DFT results

## ZrPd3 [Pm-3m]
PET-OMat-S (machine-learned potential) results
mean atomic volume: 16 Å³ per atom
experimental value: ZrPd3 (P63/mmc): volume 15.74 Å³/atom (diffraction)

## Ga<sub>6</sub>InSb<sub>5</sub>As<sub>2</sub> [R3m]
r2SCAN+D3(BJ) results
DOS within ~0.4 eV of E<sub>F</sub>: 0.042 states/eV per atom

## MgIn2SeS2Te [P1]
GGA-PBEsol results
incompressibility: 29 GPa

## InNi<sub>5</sub>Te [P4/mmm]
GGA-PBEsol results
incompressibility: 159 GPa